## LiB3N (space group P-3m1)
r²SCANh results
formation enthalpy: -0.45 eV/atom

## (0001) MnSe2O7 surface (space group P-3, No. 147)
HSE06, as a correction to r²SCAN+U+rVV10 results
remark: edges about 3.5 eV higher on a face of like energy
ionization energy (HSE06): 10.41 eV
EA (HSE06, most stable surface): 7.75 eV

## Al10Zn5W3 (space group P321, No. 150)
r²SCAN+rVV10 results
volumetric mass density: 7.09 g cm⁻³
decomposition energy (negative if stable): 102 meV atom⁻¹
crystal binding energy relative to isolated atoms: 3.98 eV/atom
total DOS at the Fermi energy: 0.38 per eV per atom

## Al7GaLa7PbO24 (space group P1, No. 1)
r²SCANh results
formation enthalpy: -3.36 eV/atom

## Ir4Co (space group P6_3/mmc, No. 194)
DFT (r2SCAN) results
largest site-resolved magnetic moment: 2.05 Bohr magnetons
magnetization: 0.37 T
modulus of the electron spin polarization P(E_F): 14 %
energy by which FM order is favored over the best competing order: 5 meV per magnetic atom

## Al2BeSiN4 (space group Pc, No. 7)
a calculation of effective masses (r²SCAN on HSE06's structure, without spin-orbit coupling) results
energy separation between the highest and second-highest valence bands at the VBM k-point: 0.12 eV

## (010) AgTa5 surface (space group Cmmm, No. 65)
DFT (r2SCAN) results
surface energy: 2.37 J/m²

## Nb2LaC3 (space group Immm, No. 71)
DFT (r2SCAN) results
formation enthalpy: -0.51 eV/atom

## nickeline (NiAs) (space group P63/mmc)
DFT (r2SCAN) results
formation enthalpy: -0.30 eV/atom
measured: formation enthalpy -72 kJ/mol (hexagonal, 298 K)

## (10-1) W3Al2N6 surface (space group Cm, No. 8)
DFT (r2SCAN) results
remark: may be polar
surface energy: 1.71 J/m²

## (01-14) SrO surface (space group P-3m1, No. 164)
DFT (r2SCAN) results
r2SCAN molecular adsorption energy of CH4: -0.18 eV

## AlWO4 (space group C2/m), (20-1) surface, slab: large
the study of adsorption in HSE06 (starting from r²SCAN's structures) results
HSE06 adsorption energy of CO: -0.51 eV

## Ca17HgSb6B6O18 (space group P31m, No. 157)
r²SCANh results
magnetic moment per atom: 0.00 Bohr magnetons per atom

## (0001) GaNi3GeSi4 surface (space group P3m1, No. 156), sites: 2
the study of adsorption in the RPA (on RPBE's orbitals and structures) results
RPA energy of H at the top site relative to its most stable non-top site: -0.09 eV
energy of on-top CO relative to the most favourable alternative site in the random-phase approximation: -0.13 eV

## Mg5Ca3F16 (space group P2_1/c, No. 14)
a hybrid's calculation of manganese's light (HSE06 ΔSCF on r²SCAN+U's structure, scaled to measurement) results
E_em(Mn²⁺): 2.17 eV

## Ta3IrIn3Bi8AsO28 (space group P1, No. 1)
hybrid DFT (HSE06) results
computed E_g (with SOC): 1.85 eV
volumetric mass density: 8.90 g cm⁻³
decomposition energy (negative if stable): 38 meV atom⁻¹

## CaSr4O5 (space group P6_3/mmc, No. 194)
DFT (r2SCAN) results
mean atomic volume: 16.5 Å³/atom

## Ti2HfO6 (space group Pnma, No. 62)
hybrid DFT (HSE06) results
computed E_g^dir: 4.65 eV
volumetric mass density: 6.56 g cm⁻³
decomposition energy (negative if stable): 24 meV atom⁻¹

## Au2Ta3C2 (space group R-3m, No. 166)
DFT (r2SCAN) results
computed VBM–CBM gap: 0.00 eV

## SnCr7Al7TlSb8O48 (space group P1, No. 1)
r²SCAN+U results
G-modulus: 106 GPa
tensile modulus: 276 GPa

## As2Se3 (space group Cc, No. 9)
r²SCAN+D4 results
formation enthalpy: -0.11 eV/atom
measured: As2Se3 (P21/c): formation enthalpy -85.9 kJ/mol (at 298 K, by fluorine combustion calorimetry)

## CsC6O3NH4 (space group P21/c)
hybrid DFT (HSE06) results
computed VBM–CBM gap: 3.83 eV

## A15 Mo3Pt (space group Pm-3n), (110) surface
DFT (r2SCAN) results
work function: 4.21 eV

## Ta3Co2Hg2 (space group I4/mmm)
DFT (r2SCAN) results
G-modulus: 40 GPa
tensile modulus: 109 GPa